{"compound": "monoclinic Nb-W compound Nb2W3", "space_group": "C2/m, monoclinic", "method": "MACE-MPA-0 (machine-learned potential)", "V/N [Å^3/atom]": 16.8}
{"compound": "tetragonal magnesium tin sulfide MgSnS2", "space_group": "P4/nmm, tetragonal", "method": "HSE06@PBE", "calculated bandgap [eV]": 0.99}
{"compound": "orthorhombic Ta-W compound TaW", "space_group": "Amm2, orthorhombic", "method": "MACE-MPA-0 (machine-learned potential)", "enthalpy of formation [eV/atom]": -0.08}
{"compound": "rhombohedral ordered Sn0.125Ge0.625Si0.25", "space_group": "R3m, rhombohedral", "system": "+1.5% (0001) biaxial strain", "method": "PET-OMAD-S (machine-learned potential)", "V/N [Å^3/atom]": 23.8}
{"compound": "tetragonal barium copper cobalt arsenide BaCuCoAs2", "space_group": "I-4m2, tetragonal", "system": "-3% biaxial strain in (001), no Poisson relaxation", "method": "DFT (PBE)", "calculated bandgap [eV]": 0.00}
{"compound": "tetragonal strontium zinc nitride Sr2ZnN2", "space_group": "I4/mmm, tetragonal", "system": "+2% biaxial strain in (100), no Poisson relaxation", "method": "DFT (PBEsol)", "E_strained − E_unstrained [meV/atom]": 8.418, "mean in-plane stress σ∥ (positive = tensile) [GPa]": 3.580}
{"compound": "tetragonal strontium lead chloride SrPbCl4", "space_group": "P4/nmm, tetragonal", "method": "vdW-DF-C09", "V/N [Å^3/atom]": 25.7}
{"compound": "hexagonal Ru-Co-Ni compound RuCo2Ni", "space_group": "P-6m2, hexagonal", "method": "WC", "density of states N(E) averaged over approximately EF ± 0.2 eV [states/eV per atom]": 1.160, "average Fermi velocity [10⁵ m/s]": 2.920, "spin polarization near the Fermi level [%]": -34.95, "largest on-site spin moment [μB]": 1.431}
{"compound": "cubic Y-Pb compound YPb3", "space_group": "Pm-3m, cubic", "experiment": "a = 4.813 Å (experimental value quoted from Havinga et al. 1970)", "method": "DFT (LDA)", "cell parameter a [Å]": 4.759, "density [g/cm3]": 10.94, "mean distance to the closest neighbouring atom [Å]": 3.365}
{"compound": "Hf2ZrSSe5", "space_group": "P3m1", "method": "PBE+D3(BJ)", "GH [GPa]": 26.93, "aggregate Young's modulus Y (VRH) [GPa]": 65.01, "elastic stiffness coefficient c11 [GPa]": 121.8, "elastic stiffness coefficient c12 [GPa]": 23.94, "elastic stiffness coefficient c13 [GPa]": 8.90}
{"compound": "rock-salt scandium nitride", "space_group": "Fm-3m, cubic", "experiment": "bulk modulus = 221 GPa (powder, synchrotron XRD in a diamond anvil cell to 53.9 GPa)", "method": "DFT (PBE)", "compression modulus [GPa]": 200}
{"compound": "trigonal NbMoCSi", "space_group": "P3m1, trigonal", "system": "ordered P3m1 structure with 57% unlike-atom pairs", "method": "rSCAN", "remark": "doubtful: it includes the strain energy of another functional's geometry", "E − E(P3m1 order, 14% unlike pairs) [meV/atom]": -2.718}
{"compound": "GeSb2Se2Te2", "system": "2D sheet, uniaxial Δa/a0 = -0.75%, with a the shortest lattice vector", "method": "rVV10", "remark": "without LO-TO splitting", "top zone-centre optical mode [cm⁻¹]": 187}
{"compound": "trigonal Pb2CGe", "space_group": "P3m1, trigonal", "method": "MACE-MPA-0 (machine-learned potential)", "compression modulus [GPa]": 50}
{"compound": "monoclinic tantalum vanadium oxide TaVO5", "space_group": "P2_1/m, monoclinic", "system": "-1.2% (001) biaxial strain", "method": "DFT (PBEsol)", "remark": "doubtful", "hole effective mass (harmonic mean over directions) [m_e]": 2.677}
{"compound": "rhombohedral ordered CuSn0.5Ge0.5O3", "space_group": "R3, rhombohedral", "method": "SevenNet-0 (machine-learned potential)", "elastic stiffness coefficient c11 [GPa]": 233.8, "elastic stiffness coefficient c12 [GPa]": 150.4, "elastic stiffness coefficient c13 [GPa]": 64.85, "elastic stiffness coefficient c33 [GPa]": 122.1, "elastic stiffness coefficient c44 [GPa]": -17.95}